Sb substituting for S (3-fold site) in Cs$_2$PbZn$_2$S$_4$ in C2/m (1 out of 12) was studied in WC, where its total spin moment per cell equals 0.990 Bohr magnetons and its largest on-site spin moment equals 0.220 Bohr magnetons.
Sc$_4$Pt$_2$Ag in R-3m was studied in r2SCAN, where its calculated E$_{gap}$ equals 0.00 eV.
Within HSE06, tetragonal YNbO4 in I41/a is found to have a mean atomic volume of 12.3 Å³ per atom. Measurements on YNbO4 (C2/c) find a volume of 12.22 Å³/atom (diffraction).
SrAg$_2$SbAs(100) in P4/nmm (9.2 Å thin film) was studied in r2SCAN, where its surface formation energy equals 0.62 J/m².
A neutral Al vacancy in SrAl2As2 in P63/mmc (40-atom cell) was studied in B1WC (remark: doubtful), where its total spin moment per cell equals 0.500 Bohr magnetons and its largest on-site spin moment equals 0.018 Bohr magnetons.
LaPtGe$_2$ in Cmcm was studied in PET-OMat-S (machine-learned potential), where its bulk modulus B$_0$ equals 93 GPa.
Ca$_3$Au$_4$Ge$_2$ in C2/m was studied in PBEsol, where its formation enthalpy equals -0.71 eV/atom.
RbBi$_2$Br$_7$(010) in P-1 (9.1 Å thin film) was studied in LDA, where its E$_{vac}$ − E$_{CBM}$ equals 4.10 eV.
Within HSE06, the (110) surface of MgHf4Zn5 in P4/mmm (6.9 Å film) (remark: doubtful: it includes the strain energy of another functional's geometry) is found to have a surface formation energy of 1.59 J/m².
Within PBEsol, the (010) surface of Hf3NbCN2 in Imm2 (9.0 Å film) is found to have a surface formation energy of 1.70 J/m².
Hf2Pt9Ga in P4/mmm was studied in PBEsol, where its electronic density of states near the Fermi level (within about 0.4 eV) equals 0.371 states/eV per atom.
HfPdNiAl(11-20) in P6$_3$mc (10.4 Å thin film) was studied in PBEsol, where its surface formation energy equals 2.11 J/m².
N substituting for C (5-fold site) in Mg$_2$C$_3$ in C2/m (1 out of 36) was studied in PBEsol (remark: doubtful: the cell isn't fully relaxed), where its substitution energy equals -0.48 eV.
A neutral Ag vacancy defect in TaCo$_4$Ag in F-43m (calculated in a cell of 24 atoms) was studied in r2SCAN, where its average outward movement of the atoms coordinating the defect site equals -0.035 angstrom and its largest displacement of a host atom equals 0.043 angstrom.
Within HSE06, Cd substituting for W in WB in C2/c (1 out of 14) is found to have an electronic density of states near the Fermi level (within about 0.4 eV) of 0.295 states/eV per atom.
Ba$_5$Mg(110) in P4/mmm (12.3 Å thin film) was studied in PBEsol, where its surface formation energy equals 0.38 J/m².
Within GAM, NaLiPb$_2$S$_3$ in Cm is found to have a mean atomic volume of 28.0 Å³ per atom.
The (10-10) surface of Mg3Ru2PtSn3 in P-62m (19.4 Å film) was studied in PBEsol (remark: doubtful), where its electronic density of states near the Fermi level (within about 0.2 eV) equals 0.505 states/eV per atom.
Within r2SCAN, the (100) surface of FrVTe2 in C2/c (11.3 Å film) is found to have an electronic density of states near the Fermi level (within about 0.2 eV) of 0.469 states/eV per atom, a spin polarization near E$_F$ of 100 % and a largest on-site spin moment of 2.293 Bohr magnetons.
Within BEEF-vdW, a neutral La antisite on the Ni site in LaIr$_3$Ni$_2$ in P6/mmm (calculated in a cell of 36 atoms) is found to have an electronic density of states near the Fermi level (within about 0.4 eV) of 0.893 states/eV per atom.
Within r2SCAN, Ni$_2$AuAgSn$_4$ in C2/m is found to have a Debye temperature Θ$_D$ from the average sound velocity of 254.2 K.
ZrB$_{12}$ in Fm-3m was studied in PET-OMat-S (machine-learned potential), where its mean atomic volume equals 7.8 Å³ per atom. In the lab, it shows a volume of 7.81 Å³/atom (140 K, diffraction).
Within r2SCAN, HfGeO4 in Cmmm is found to have a lattice parameter along the a axis of 6.486 angstrom, a unit cell dimension b of 6.624 angstrom, a cell parameter along the c axis of 3.044 angstrom, a calculated density of 8.001 g/cm^3, an average nearest-neighbor distance of 1.932 angstrom and a minimum nearest-neighbour distance of 1.883 angstrom.
Within PBEsol, a neutral Co vacancy defect (site 1 of 6) in Co$_6$NiGe$_4$ in P3m1 (calculated in a cell of 33 atoms) is found to have an electronic density of states near the Fermi level (within about 0.4 eV) of 1.005 states/eV per atom, a spin polarization near E$_F$ of -24.71 %, a total spin moment per cell of 7.436 Bohr magnetons and a largest on-site spin moment of 1.289 Bohr magnetons.
CaMnAsH in P4/nmm was studied in r2SCAN, where its net magnetization equals 1.09 μ_B/atom.
Mg$_5$Pt$_3$ in I4/mcm was studied in PET-OMat-S (machine-learned potential), where its formation enthalpy equals -0.72 eV/atom.
Within HSE06, Rh$_2$In$_2$Sn(10-10) in P-3m1 (7.7 Å thin film) is found to have a calculated E$_{gap}$ of 0.00 eV.
Within r2SCAN+D3(BJ), Mo substituting for Al in zinc-blende AlP in F-43m (1 out of 27) (remark: doubtful: the moment doesn't fit the electron count, so bands are partly filled on this k-mesh) is found to have a total spin moment per cell of 2.75 Bohr magnetons and a largest on-site spin moment of 1.702 Bohr magnetons.
Within PBEsol, HfNb$_2$MoC$_4$(010) in C2/m (7.9 Å thin film) is found to have a surface formation energy of 3.28 J/m².
A neutral Cl vacancy (next to 3 Mn) in MgMn2Cl6 in C2/m (36-atom cell) was studied in DD-r2SCANH (remark: not the ground state), where its calculated energy separation between the highest filled and lowest empty states equals 3.278 eV, its total spin moment per cell equals 39 Bohr magnetons and its largest on-site spin moment equals 4.657 Bohr magnetons.
Ge substituting for N (site 4 of 6) in SrMoN3 in P1 (1 in 18) was studied in r2SCAN+D3(BJ)-ATM, where its total spin moment per cell equals 1 Bohr magnetons and its largest on-site spin moment equals 0.284 Bohr magnetons.
Within r2SCAN, Ca$_2$Mg$_3$Ir in P6$_3$/mmc is found to have a lattice parameter along the a axis of 5.922 angstrom, a cell parameter along the c axis of 9.184 angstrom, a calculated density of 4.111 g/cm^3, an average nearest-neighbor distance of 2.965 angstrom and a minimum nearest-neighbour distance of 2.797 angstrom.